First-principles data

crystal	symmetry	case	lab value	method	V/N [Å³/atom]
Ga2O3	R-3	at 9 GPa	Ga2O3 (C2/m) at ambient pressure: volume 10.44 Å³/atom (273 K, diffraction)	PBEsol	9.7
AlLa2Pt2	Immm, no. 71	-	-	MS-B86bl	22.8
LiCu2VSe3S	Cm	-	-	r2SCAN	23.2
RbMoTeO6	P312	-1% uniaxial strain along [0001]	-	r2SCAN	16.8
Al5AsInSb5	P3m1, no. 156	+3% biaxial strain in the (11-20) plane	-	HSE06	30.5
Ca2Zn	I4/mcm	-	-	r2SCAN+rVV10	30.6
SnSiO4	Cmmm	+3% biaxial strain in the (010) plane	-	PBEsol	10.5
Pb2SSnTe2	P3m1, no. 156	-0.8% biaxial strain in the (0001) plane	-	r2SCAN	31.2
Au2Ba4OS7Sr	Cm, no. 8	-1.5% biaxial strain in the (100) plane	-	PET-MAD-S 1.6 (machine-learned potential)	26.0
FeNbRuSc	F-43m, no. 216	-	-	PBEsol	14.8
Al3In2P5	I-4m2, no. 119	at 1 GPa	-	GFN1-xTB (tight binding)	23.0
GaPd	Pm-3m, no. 221	-	GaPd (P213): volume 14.68 Å³/atom (295 K, diffraction)	HISS	14.4